First-principles data

PBEsol run on monoclinic VSn₃S₄Te₄ in C2 finished: average volume per atom = 26.7 Å³ per atom
HSE06 run on beta2-Na₂UF₆ finished: average volume per atom = 12.9 Å³ per atom [experimental value: Na2UF6 (P3): volume = 13.01 Å³/atom (diffraction)]
PBEsol run on Ti6IrCu in Pm-3 finished: enthalpy of formation = -0.32 eV/atom
HLE17 run on orthorhombic Hf₃WCo₂Ge₃ in Amm2, on the lattice of Ti3WCo2Ge3 finished: density of electronic states g(E) within roughly 0.2 eV on either side of the Fermi level = 0.503 states/eV per atom
r²SCAN run on GdVO4 in I41/amd (remark: doubtful) finished: direction-averaged hole mass m_h (harmonic mean) = 7.364 m_e
optB86b-vdW run on Co3Pt in I4/mmm finished: magnetization M = 1.36 μB/atom
HSE06 run on tetragonal Ba₂AgPd₃Al₄ in P-4m2 finished: density of electronic states g(E) within roughly 0.2 eV on either side of the Fermi level = 0.469 states/eV per atom
PBEsol run on trigonal NaLi₂YP₂ in P-3m1 finished: direction-averaged hole mass m_h (harmonic mean) = 0.297 m_e, shear modulus (VRH average) = 46.97 GPa, Young's modulus (Voigt–Reuss–Hill average) = 106.3 GPa, c11 = 139.0 GPa, c12 = 26.31 GPa